Computed values

1. rhombohedral Si₃C in No. 160: LDA electronic DOS in a window of about ±0.2 eV centered on the Fermi energy 0.200 states/eV per atom, mean magnitude of the group velocity on the Fermi surface 7.797 10⁵ m/s
2. tetragonal Hf₃ZrSe₈ (hafnium zirconium selenide) in No. 111: AM05 calculated lowest direct bandgap 0.373 eV
3. tetragonal TiTaNbCo₉ intermetallic in No. 99: PBE unit-cell parameter a 3.616 angstrom, lattice parameter c 10.82 angstrom, theoretical density 9.999 g/cc, ⟨dNN⟩ 2.542 angstrom
4. monoclinic ScInSi₂O₇ in No. 5, +1.5% shear strain between [010] and [001]: PBE hole effective mass (harmonic mean over directions) 2.507 m_0
5. rock-salt HfC: revPBE electronic DOS in a window of about ±0.2 eV centered on the Fermi energy 0.139 states/eV per atom, polycrystalline shear modulus in the Voigt-Reuss-Hill approximation 182.5 GPa, E_Hill 436.0 GPa, C11 498.6 GPa, C12 107.1 GPa, C44 174.2 GPa [expt.: shear modulus 182 GPa (NaCl type, 298 K, sample density 11.94 g/cm3, not fully dense), Young's modulus 400 GPa (293 K), C11 500 GPa (B1 NaCl, 298 K), C12 114 GPa (B1 NaCl, 298 K), C44 180 GPa]
6. rhombohedral Y₂ScInN₄ (yttrium scandium indium nitride) in No. 160: PET-MAD-S 1.6+D3(BJ) (machine-learned potential) formation enthalpy -1.59 eV atom⁻¹
7. rhombohedral GaP (gallium phosphide) in No. 166, +1% biaxial strain in the (11-20) plane: revPBE+D3(BJ) hole effective mass (harmonic mean over directions) 0.224 m_0 [expt.: unstrained GaP (F-43m): hole mass 0.5 m_e (298 K)]
8. SnGe₂TeS₂Se₃, two-dimensional crystal, on the lattice of SnPt2TeS2Se3: r2SCAN electronic DOS in a window of about ±0.2 eV centered on the Fermi energy 0.186 states/eV per atom
9. orthorhombic Cu₆SbAsSe₈ in No. 38, +0.75% biaxial strain in the (001) plane: optB88-vdW electronic DOS in a window of about ±0.4 eV centered on the Fermi energy 0.499 states/eV per atom, E_strain 0.503 meV atom⁻¹, mean in-plane stress σ∥ (positive = tensile) 0.396 GPa
10. CuAu-I GaAlAs₂, +2% biaxial strain in the (001) plane, other dimensions held: GFN1-xTB (tight binding) lowest optical phonon frequency at Γ (imaginary shown as negative) 65.03 cm-1
11. PbHfNSb in P3m1: HSE06 calculated electronic band gap 0.00 eV
12. hexagonal NiFe intermetallic in No. 187, -2.4% uniaxial strain along [1-100]: EAM (force field) average volume per atom 10.6 Å³ per atom [expt.: unstrained NiFe (P4/mmm): volume 11.49 Å³/atom (diffraction)]
13. tetragonal LiNd₂AgSb₄ (lithium neodymium silver antimonide) in No. 115: PET-OMat-S (machine-learned potential) lowest optical phonon frequency at Γ (imaginary shown as negative) 48.43 cm-1
14. InGa3TeSe3 in P3m1: PET-OMAD-S+D3(BJ) (machine-learned potential) polycrystalline shear modulus in the Voigt-Reuss-Hill approximation 19.83 GPa, E_Hill 50.28 GPa, C11 79.66 GPa, C12 26.38 GPa, C13 15.37 GPa, C33 58.18 GPa
15. PdAu in R-3m: r2SCAN mean magnitude of the group velocity on the Fermi surface 5.308 10⁵ m/s
16. rhombohedral MgZn₃SnO₆ (magnesium zinc tin oxide) in No. 160, +1% uniaxial strain along [1-100]: SevenNet-l3i5 (machine-learned potential) average volume per atom 12.4 Å³ per atom